tetragonal Cu3In in #139 | DFT-HSE06 (remark: doubtful: it includes the strain energy of another functional's geometry) | heat of formation: -0.03 eV/atom
hexagonal Ti4GaC2S in #187, Hg substituting for Ga, 1 in 4 | r2SCAN+SOC | substitutional energy: 0.67 eV
orthorhombic SrPdNiGa5 in #44, (100) slab, 10.0 Å film | DFT-PBEsol | density of states within about 0.2 eV of the Fermi energy: 0.500 states/eV per atom
CoI2O6 in P21, S substituting for O (site 1 of 6), 1 in 24 | DFT-PBEsol (remark: doubtful) | calculated largest E_g near the Fermi energy: 0.349 eV [measured: undoped CoI2O6 (P21): band gap = 3.7 eV (powder, optical absorption edge)]
ScAlO3, film, in (010) orientation,, about 8 Å thick (on the ordered crystal's own axes), with In for the outermost Sc | SOGGA | E_vac − E_VBM: 5.57 eV
cubic TaIrZn2 in #216, Al substituting for Zn (next to 4 Ir and 4 Zn), 1 in 16 | r2SCAN+rVV10 | substitutional energy: -0.53 eV
HfZrMo2Si2 in Pmn21 | SCAN+rVV10 (remark: doubtful: it includes the strain energy of another functional's geometry) | HfMoSi–ZrMoSi mixing energy (Pnma endmembers as reference): 1.793 meV atom⁻¹
monoclinic ScIBr in #11 | SCAN+rVV10 | density of states within about 0.4 eV of the Fermi energy: 0.711 states/eV per atom
cubic TaRu2Fe in #225, (110) slab, 6.5 Å film | PBEsol+SOC | density of states within about 0.2 eV of the Fermi energy: 0.981 states/eV per atom | highest spin magnetic moment among all atomic sites: 2.955 μB | largest magnitude of the atomic orbital moment μ_L: 0.107 μB
tetragonal Sr2AlNbO6 in #87, neutral O-site vacancy (site 1 of 2), 40-atom cell | DFT-PBEsol | mean radial shift ⟨Δr⟩ of the defect's first neighbours (negative if inward): -0.001 Å | maximum host-atom displacement Δr_max: 0.057 Å
orthorhombic Ag13In3 in #38, Sn substituting for In (next to 11 Ag and 1 In), 1 in 6 | DFT-r2SCAN | unit cell dimension a: 8.317 Å | b: 8.352 Å | c-axis length: 8.375 Å | average bond length at the dopant site (12 nearest neighbors): 2.981 Å | relative change in mean atomic volume: 0.264 %
orthorhombic In2GaAl3Sb6 in #25, neutral In-site vacancy, 48-atom cell | DFT-r2SCAN | mean radial shift ⟨Δr⟩ of the defect's first neighbours (negative if inward): -0.368 Å | maximum host-atom displacement Δr_max: 0.423 Å
trigonal InGa3Se2S2 in #164, neutral In-site vacancy, 48-atom cell, from the pure elements | PET-OMat-S (machine-learned potential) (remark: doubtful: it includes the strain energy of another functional's geometry) | formation energy E_f: 2.32 eV
orthorhombic Ba2SnBi2 in #36 | DFT-PBEsol | Voigt–Reuss–Hill shear modulus: 13.12 GPa | Hill Young's modulus E_H: 33.86 GPa | ν_H: 0.290 | aggregate compressional wave velocity V_P: 2.522 km/s | S-wave velocity of the polycrystalline material: 1.371 km/s | θ_D^el: 134.8 K
hexagonal La2Pd2SiAs in #187 | r2SCAN+SOC (remark: doubtful: it includes the strain energy of another functional's geometry) | heat of formation: -1.19 eV/atom
monoclinic ZnHg2SeTe2 in #5 | DFT-HSE06 | unit cell dimension a: 7.279 Å | b: 4.942 Å | c-axis length: 10.17 Å | ρ_calc: 7.302 g/cm^3 | average nearest-neighbor distance ⟨d_NN⟩: 2.583 Å | average bond length from Zn to its 4 closest atoms: 2.697 Å
tetragonal BaLaF5 in #123 | SevenNet-l3i5 (machine-learned potential) | cell volume per atom: 16.2 A^3/atom
CdHg4As2I4 in P21 | DFT-HSE06 | calculated largest E_g near the Fermi energy: 1.522 eV | calculated energy gap between occupied and unoccupied states: 1.522 eV
monoclinic Hf2SnSe5Te in #8, atomically thin sheet, 1 layer | HSE06+D3 (remark: doubtful) | E_vac − E_VBM: 5.82 eV
triclinic Se2S in #1, neutral Se-site vacancy (site 2 of 4), 36-atom cell, S-rich | r2SCAN+D3(BJ) | formation energy E_f: 0.57 eV
tetragonal Sc4Ge2Sb in #122, As substituting for Sb, 1 in 4 | DFT-PBEsol | substitutional energy: -0.77 eV
trigonal Pr2O2S in #164 | DFT-r2SCAN | total magnetic moment per atom: 0.80 μB per atom
tetragonal Ca9In4 in #87, (101) slab, 14.7 Å film | DFT-PBEsol | specific surface energy: 0.66 J/m2
La2ZnO4 in C2/m, S substituting for O (site 4 of 4), 4.17% S | r2SCAN+D4 | calculated largest E_g near the Fermi energy: 3.396 eV | calculated energy gap between occupied and unoccupied states: 3.396 eV